Task: estimate the GGA-PBEsol result for SbTeSe4 (P2/m, monoclinic) (compare: mixture).
Answer: volume V from the PBE functional revised for solids (PBEsol) 26.09 Å3/atom and formation energy calculated with the PBEsol functional -0.088 eV/atom

Q: What does GGA-PBEsol give for PbTe3 (P4/mmm, tetragonal) (compare: mixture)?
A: The volume V from the PBE functional revised for solids (PBEsol) is 32.37 Å3/atom and the formation energy calculated with the PBEsol functional is -0.144 eV/atom.

Q: What does GGA-PBEsol give for CaAl2O4 (P21, monoclinic) (compare: structure)?
A: The volume V from the PBE functional revised for solids (PBEsol) is 12.74 Å3/atom and the formation energy calculated with the PBEsol functional is -3.075 eV/atom.
As measured, CaAl2O4 (P21/c) has a volume of 12.73 Å³/atom (diffraction) and a formation enthalpy of -556.18 kcal/mol (298 K).

Q: What does GGA-PBEsol give for AuSi (Cmcm, orthorhombic) (compare: mixture)?
A: The volume V from the PBE functional revised for solids (PBEsol) is 21.73 Å3/atom and the formation energy calculated with the PBEsol functional is -0.054 eV/atom.

Q: What does GGA-PBEsol give for Ba3Ge5 (Cmcm, orthorhombic) (compare: mixture)?
A: The volume V from the PBE functional revised for solids (PBEsol) is 27.76 Å3/atom and the formation energy calculated with the PBEsol functional is -0.619 eV/atom.

Task: estimate the GGA-PBEsol result for Nb3AlC2 (P63/mmc) (compare: elements).
Answer: volume V from the PBE functional revised for solids (PBEsol) 13.20 Å3/atom and formation energy calculated with the PBEsol functional -0.625 eV/atom

Q: What does GGA-PBEsol give for Zr2V2C3 (C2/m, monoclinic) (compare: mixture)?
A: The volume V from the PBE functional revised for solids (PBEsol) is 12.14 Å3/atom and the formation energy calculated with the PBEsol functional is -0.768 eV/atom.

Task: estimate the GGA-PBEsol result for MgSnSb2 (I-42d) (compare: mixture).
Answer: volume V from the PBE functional revised for solids (PBEsol) 34.33 Å3/atom and formation energy calculated with the PBEsol functional -0.094 eV/atom

Task: estimate the GGA-PBEsol result for Fe2P-type Pt2Ge (compare: structure).
Answer: volume V from the PBE functional revised for solids (PBEsol) 15.21 Å3/atom and formation energy calculated with the PBEsol functional -0.377 eV/atom

Q: What does GGA-PBEsol give for Sn5Se4 (P21/c, monoclinic) (compare: mixture)?
A: The volume V from the PBE functional revised for solids (PBEsol) is 27.63 Å3/atom and the formation energy calculated with the PBEsol functional is -0.295 eV/atom.

Task: estimate the GGA-PBEsol result for δ-WC (compare: elements).
Answer: volume V from the PBE functional revised for solids (PBEsol) 10.29 Å3/atom and formation energy calculated with the PBEsol functional -0.236 eV/atom
As measured, it has a volume of 10.38 Å³/atom (300 K, diffraction) and a formation enthalpy of -38.1 kJ/mol (hexagonal, 298 K, error above 10%).

Q: What does GGA-PBEsol give for ordered TiGe1.5Si0.5 (C2221, orthorhombic) (compare: mixture)?
A: The volume V from the PBE functional revised for solids (PBEsol) is 15.06 Å3/atom and the formation energy calculated with the PBEsol functional is -0.542 eV/atom.

Q: What does GGA-PBEsol give for Ca4Ag3Zn (Pmm2, orthorhombic) (compare: elements)?
A: The volume V from the PBE functional revised for solids (PBEsol) is 25.68 Å3/atom and the formation energy calculated with the PBEsol functional is -0.289 eV/atom.

Q: What does GGA-PBEsol give for calcite LuBO3 (compare: structure)?
A: The volume V from the PBE functional revised for solids (PBEsol) is 11.19 Å3/atom and the formation energy calculated with the PBEsol functional is -3.116 eV/atom.
As measured, LuBO3 (R-3c) has a volume of 11.31 Å³/atom (diffraction).

Task: estimate the GGA-PBEsol result for Zr4CN3 (R-3m, rhombohedral) (compare: mixture).
Answer: volume V from the PBE functional revised for solids (PBEsol) 12.04 Å3/atom and formation energy calculated with the PBEsol functional -1.700 eV/atom

Q: What does GGA-PBEsol give for stannite Cu2HgGeTe4 (I-42m) (compare: mixture)?
A: The volume V from the PBE functional revised for solids (PBEsol) is 27.97 Å3/atom and the formation energy calculated with the PBEsol functional is -0.081 eV/atom.

Q: What does GGA-PBEsol give for Y4Si3 (I-43d, cubic) (compare: mixture)?
A: The volume V from the PBE functional revised for solids (PBEsol) is 23.34 Å3/atom and the formation energy calculated with the PBEsol functional is -0.791 eV/atom.

Q: What does GGA-PBEsol give for YTa2N4 (Cmcm) (compare: mixture)?
A: The volume V from the PBE functional revised for solids (PBEsol) is 11.49 Å3/atom and the formation energy calculated with the PBEsol functional is -1.488 eV/atom.

Q: What does GGA-PBEsol give for TiGeSi (Cmcm, orthorhombic) (compare: mixture)?
A: The volume V from the PBE functional revised for solids (PBEsol) is 14.80 Å3/atom and the formation energy calculated with the PBEsol functional is -0.588 eV/atom.

Task: estimate the GGA-PBEsol result for Pb2O3 (P21/c, monoclinic) (compare: mixture).
Answer: volume V from the PBE functional revised for solids (PBEsol) 15.44 Å3/atom and formation energy calculated with the PBEsol functional -1.000 eV/atom
Experiment gives it a volume of 15.28 Å³/atom (diffraction) and a formation enthalpy of -491.7 kJ/mol (298 K).

Task: estimate the GGA-PBEsol result for CaCu3Ir4O12 (Im-3) (compare: mixture).
Answer: volume V from the PBE functional revised for solids (PBEsol) 10.24 Å3/atom, formation energy calculated with the PBEsol functional -0.963 eV/atom and PBEsol max. site moment 0.00 Bohr magnetons

Q: What does GGA-PBEsol give for YNiSi (Pnma, orthorhombic) (compare: structure)?
A: The volume V from the PBE functional revised for solids (PBEsol) is 16.52 Å3/atom and the formation energy calculated with the PBEsol functional is -0.877 eV/atom.

Q: What does GGA-PBEsol give for Y2O2(O2) (C2/m, monoclinic) (compare: mixture)?
A: The volume V from the PBE functional revised for solids (PBEsol) is 12.63 Å3/atom and the formation energy calculated with the PBEsol functional is -3.063 eV/atom.
In the lab, Y2O2(O2) (P21/c) shows a volume of 17.16 Å³/atom (diffraction).

Q: What does GGA-PBEsol give for Sc2ZnN (Cmcm) (compare: mixture)?
A: The volume V from the PBE functional revised for solids (PBEsol) is 14.69 Å3/atom and the formation energy calculated with the PBEsol functional is -1.209 eV/atom.

Task: estimate the GGA-PBEsol result for Fe2Co5 (C2/m) (compare: elements).
Answer: volume V from the PBE functional revised for solids (PBEsol) 10.80 Å3/atom, formation energy calculated with the PBEsol functional 0.043 eV/atom and PBEsol max. site moment 2.65 Bohr magnetons

Q: What does GGA-PBEsol give for MgTiRh (P4/nmm) (compare: mixture)?
A: The volume V from the PBE functional revised for solids (PBEsol) is 16.00 Å3/atom and the formation energy calculated with the PBEsol functional is -0.556 eV/atom.

Q: What does GGA-PBEsol give for Ru15InB24 (P3m1) (compare: mixture)?
A: The volume V from the PBE functional revised for solids (PBEsol) is 9.42 Å3/atom and the formation energy calculated with the PBEsol functional is -0.238 eV/atom.

Task: estimate the GGA-PBEsol result for Sc4NiCd (F-43m, cubic) (compare: elements).
Answer: volume V from the PBE functional revised for solids (PBEsol) 20.13 Å3/atom, formation energy calculated with the PBEsol functional -0.322 eV/atom and PBEsol max. site moment 0.00 Bohr magnetons

Q: What does GGA-PBEsol give for eta-Hf3N2 (compare: mixture)?
A: The volume V from the PBE functional revised for solids (PBEsol) is 13.61 Å3/atom and the formation energy calculated with the PBEsol functional is -1.572 eV/atom.

Q: What does GGA-PBEsol give for LiCu2Si (Fm-3m, cubic) (compare: mixture)?
A: The volume V from the PBE functional revised for solids (PBEsol) is 11.45 Å3/atom and the formation energy calculated with the PBEsol functional is -0.252 eV/atom.
When it is measured, the volume is 12.04 Å³/atom (diffraction).

Task: estimate the GGA-PBEsol result for Hf3Co2Si3 (Cmcm, orthorhombic) (compare: mixture).
Answer: volume V from the PBE functional revised for solids (PBEsol) 14.76 Å3/atom, formation energy calculated with the PBEsol functional -0.912 eV/atom and PBEsol max. site moment 0.00 Bohr magnetons

Q: What does GGA-PBEsol give for V5Ge3 (I4/mcm, tetragonal) (compare: elements)?
A: The volume V from the PBE functional revised for solids (PBEsol) is 13.38 Å3/atom, the formation energy calculated with the PBEsol functional is -0.436 eV/atom and the PBEsol max. site moment is 0.00 Bohr magnetons.
When it is measured, the formation enthalpy is -331.8 kJ/mol (tetragonal, 298 K). When V5Ge3 (P63/mcm) is measured, the volume is 14.23 Å³/atom (diffraction).